DFT-r2SCAN run on TiSiC2 (space group P-4m2, no. 115), at a pressure of 5 GPa finished: a = 3.163 Å, unit cell dimension c = 4.584 Å, mass density = 3.620 g/cm^3, mean distance to the closest neighbouring atom = 1.925 Å, smallest first-neighbour distance of silicon = 1.896 Å, first-shell Si bond distance (max.) = 1.896 Å
DFT-r2SCAN run on LuNi4Au (space group F-43m, no. 216) finished: a = 6.845 Å, mass density = 12.56 g/cm^3, mean distance to the closest neighbouring atom = 2.551 Å; vs measured: a = 6.948 Å (MgSnCu4 type, X-ray powder diffraction)
DFT-r2SCAN run on NiTa2O6 (space group P42/mnm) finished: a = 4.728 Å, unit cell dimension c = 9.084 Å, mass density = 8.450 g/cm^3, mean distance to the closest neighbouring atom = 1.987 Å, mean bond length at the O site for 3-fold coordination = 2.015 Å; vs measured: a = 4.71, c = 9.12 Å (tetragonal, FeTa2O6 type)
DFT-r2SCAN run on CsAuClF2 (space group C2/m) finished: a = 10.09 Å, b-axis lattice constant = 6.584 Å, unit cell dimension c = 8.976 Å, mass density = 4.899 g/cm^3, mean distance to the closest neighbouring atom = 2.269 Å, β (conventional cell) = 113.5 degrees
DFT-r2SCAN run on Ba2SrIn2 (space group P-3m1, no. 164) finished: a = 5.760 Å, unit cell dimension c = 7.470 Å, mass density = 4.580 g/cm^3, mean distance to the closest neighbouring atom = 3.522 Å
DFT-r2SCAN run on ordered In0.25Al0.75Sb (space group P-43m, no. 215), at a pressure of 2 GPa finished: a = 6.199 Å, mass density = 4.759 g/cm^3, mean distance to the closest neighbouring atom = 2.671 Å, smallest first-neighbour distance of indium = 2.774 Å, first-shell In bond distance (max.) = 2.774 Å, volumetric change = -3.440 %
DFT-HSE06 run on SrNbNO2 (space group I4cm, no. 108), +1% axial strain in the [110] direction finished: a = 5.587 Å, unit cell dimension c = 8.589 Å, mass density = 5.612 g/cm^3, mean distance to the closest neighbouring atom = 2.040 Å, smallest first-neighbour distance of niobium = 1.804 Å, first-shell Nb bond distance (max.) = 2.035 Å
DFT-r2SCAN run on ordered Mo0.75W0.25O3 (space group P1, no. 1) finished: a = 5.144 Å, b-axis lattice constant = 5.276 Å, unit cell dimension c = 7.792 Å, mass density = 5.211 g/cm^3, mean distance to the closest neighbouring atom = 1.759 Å
DFT-r2SCAN run on TiSiO4 (space group Cmmm, no. 65), at a pressure of 5 GPa finished: a = 6.179 Å, b-axis lattice constant = 6.244 Å, unit cell dimension c = 2.777 Å, mass density = 4.338 g/cm^3, mean distance to the closest neighbouring atom = 1.809 Å, smallest first-neighbour distance of silicon = 1.784 Å
DFT-r2SCAN run on Al3P2As (space group P3m1, no. 156), (0001) plane strained biaxially by +2.25% finished: a = 4.005 Å, unit cell dimension c = 9.494 Å, mass density = 2.743 g/cm^3, mean distance to the closest neighbouring atom = 2.395 Å, smallest first-neighbour distance of aluminum = 2.372 Å, first-shell Al bond distance (max.) = 2.457 Å
DFT-r2SCAN run on La4Mg3Ga (space group R-3m), at 3 GPa finished: a = 5.407 Å, unit cell dimension c = 26.55 Å, mass density = 5.174 g/cm^3, mean distance to the closest neighbouring atom = 3.245 Å, smallest first-neighbour distance of gallium = 3.195 Å, first-shell Ga bond distance (max.) = 3.277 Å
DFT-r2SCAN run on CaCo2Si2 (space group I4/mmm, no. 139), +1% axial strain in the [110] direction finished: a = 3.883 Å, unit cell dimension c = 9.847 Å, mass density = 4.789 g/cm^3, mean distance to the closest neighbouring atom = 2.409 Å, smallest first-neighbour distance of cobalt = 2.254 Å, first-shell Co bond distance (max.) = 2.254 Å; vs measured: unstrained CaCo2Si2 (I4/mmm): a = 3.916, c = 9.918 Å (X-ray diffraction)
DFT-HSE06 run on Cu2CdSiS2Se2 (space group C2, no. 5) finished: a = 11.99 Å, b-axis lattice constant = 5.604 Å, unit cell dimension c = 5.614 Å, mass density = 4.837 g/cm^3, mean distance to the closest neighbouring atom = 2.278 Å, β (conventional cell) = 117.0 degrees
r2SCAN+rVV10 run on Ti2PdTe3Se3 (space group R3) finished: a = 6.322 Å, unit cell dimension c = 19.39 Å, mass density = 6.100 g/cm^3, mean distance to the closest neighbouring atom = 2.563 Å, mean bond length at the Ti site for 3-fold coordination = 2.488 Å
DFT-r2SCAN run on Sc2MnAgC (space group P4/mmm), +0.5% uniaxial strain along [001] finished: a = 4.566 Å, unit cell dimension c = 3.915 Å, mass density = 5.385 g/cm^3, mean distance to the closest neighbouring atom = 2.298 Å, smallest first-neighbour distance of manganese = 1.958 Å, first-shell Mn bond distance (max.) = 1.958 Å
DFT-r2SCAN run on rocksalt HfC, (111) plane strained biaxially by +1% finished: a = 4.664 Å, mass density = 12.47 g/cm^3, mean distance to the closest neighbouring atom = 2.332 Å, smallest first-neighbour distance of carbon = 2.332 Å, first-shell C bond distance (max.) = 2.332 Å, lattice strain Δd/d_0 of the (111) planes = -0.467 %; vs measured: unstrained HfC (Fm-3m): a = 4.64 Å (powder, X-ray diffraction); unstrained HfC (rock salt, Fm-3m): density = 12.67 g/cm³ (theoretical density)
DFT-r2SCAN run on Mg2ZnCdSe4 (space group Cm), +2% biaxial strain in the (010) plane finished: a = 14.20 Å, b-axis lattice constant = 4.115 Å, unit cell dimension c = 7.394 Å, mass density = 4.234 g/cm^3, mean distance to the closest neighbouring atom = 2.544 Å, smallest first-neighbour distance of selenium = 2.484 Å
DFT-r2SCAN run on Ba2ZnH6 (space group P-3m1, no. 164), (0001) plane strained biaxially by +1.2% finished: a = 5.588 Å, unit cell dimension c = 4.535 Å, mass density = 4.685 g/cm^3, mean distance to the closest neighbouring atom = 2.051 Å, smallest first-neighbour distance of barium = 2.729 Å, first-shell Ba bond distance (max.) = 2.888 Å
DFT-r2SCAN run on ordered LaNiAs0.5Sb0.5 (space group Amm2, no. 38) finished: a = 8.434 Å, b-axis lattice constant = 4.279 Å, unit cell dimension c = 7.394 Å, mass density = 7.365 g/cm^3, mean distance to the closest neighbouring atom = 2.701 Å, mean bond length at the Sb site for 3-fold coordination = 2.468 Å
DFT-PBEsol run on CsBe2Cl5 (space group C2) finished: a = 10.34 Å, b-axis lattice constant = 5.323 Å, unit cell dimension c = 7.374 Å, mass density = 2.713 g/cm^3, mean distance to the closest neighbouring atom = 2.179 Å, β (conventional cell) = 98.09 degrees
DFT-HSE06 run on ordered Cd0.8Zn0.2Se0.2Te0.8 (space group I-4m2, no. 119), (001) plane strained biaxially by -2.25% finished: a = 4.416 Å, unit cell dimension c = 32.95 Å, mass density = 5.708 g/cm^3, mean distance to the closest neighbouring atom = 2.728 Å, smallest first-neighbour distance of cadmium = 2.677 Å, first-shell Cd bond distance (max.) = 2.816 Å
DFT-HSE06 run on AuBiOTe (space group Cmme, no. 67), at a pressure of 4.5 GPa finished: a = 5.658 Å, b-axis lattice constant = 5.706 Å, unit cell dimension c = 10.20 Å, mass density = 11.08 g/cm^3, mean distance to the closest neighbouring atom = 2.492 Å, smallest first-neighbour distance of oxygen = 2.341 Å
DFT-r2SCAN run on Mo2Sn3Pb (space group Fmm2, no. 42) finished: a = 5.441 Å, b-axis lattice constant = 9.731 Å, unit cell dimension c = 9.636 Å, mass density = 9.831 g/cm^3, mean distance to the closest neighbouring atom = 2.852 Å
DFT-r2SCAN run on ordered Al0.75Ga0.25O (space group P1, no. 1), +2.4% axial strain in the [001] direction finished: a = 4.975 Å, b-axis lattice constant = 4.982 Å, unit cell dimension c = 5.786 Å, mass density = 2.989 g/cm^3, mean distance to the closest neighbouring atom = 1.810 Å, smallest first-neighbour distance of gallium = 1.943 Å
DFT-r2SCAN run on LuScAs2O8 (space group I-4m2) finished: a = 6.853 Å, unit cell dimension c = 6.169 Å, mass density = 5.706 g/cm^3, mean distance to the closest neighbouring atom = 1.772 Å, smallest first-neighbour distance of arsenic = 1.682 Å, first-shell As bond distance (max.) = 1.689 Å
DFT-r2SCAN run on MgAg2SnSe4 (space group P-42m, no. 111), +1.5% axial strain in the [001] direction finished: a = 5.896 Å, unit cell dimension c = 6.318 Å, mass density = 5.101 g/cm^3, mean distance to the closest neighbouring atom = 2.591 Å, smallest first-neighbour distance of silver = 2.654 Å, first-shell Ag bond distance (max.) = 2.654 Å
DFT-r2SCAN run on ordered Ga0.75Al0.25P0.25Sb0.75 (space group Cm, no. 8), (010) plane strained biaxially by +2% finished: a = 14.27 Å, b-axis lattice constant = 4.185 Å, unit cell dimension c = 7.460 Å, mass density = 4.788 g/cm^3, mean distance to the closest neighbouring atom = 2.539 Å, smallest first-neighbour distance of gallium = 2.413 Å
DFT-HSE06 run on Sc2FeRuIn2 (space group Amm2, no. 38), +1.2% axial strain in the [100] direction finished: a = 4.723 Å, b-axis lattice constant = 4.668 Å, unit cell dimension c = 9.674 Å, mass density = 7.420 g/cm^3, mean distance to the closest neighbouring atom = 2.732 Å, smallest first-neighbour distance of ruthenium = 2.701 Å
DFT-r2SCAN run on Mn2Fe2PdNi (space group P2/m, no. 10) (remark: doubtful: two programs disagree under PBEsol) finished: a = 4.642 Å, mean distance to the closest neighbouring atom = 2.557 Å
DFT-r2SCAN run on Mg2CdO3 (space group Immm) finished: a = 3.082 Å, b-axis lattice constant = 4.441 Å, unit cell dimension c = 9.380 Å, mass density = 5.407 g/cm^3, mean distance to the closest neighbouring atom = 2.113 Å, mean bond length at the Cd site for 6-fold coordination = 2.288 Å
DFT-PBEsol run on Heusler VNi2Ga finished: a = 5.724 Å, mass density = 8.431 g/cm^3, mean distance to the closest neighbouring atom = 2.479 Å; vs measured: a = 5.806 Å (diffraction)
DFT-r2SCAN run on B2CS (space group I-42d, no. 122) finished: a = 4.148 Å, unit cell dimension c = 8.201 Å, mass density = 3.092 g/cm^3, mean distance to the closest neighbouring atom = 1.726 Å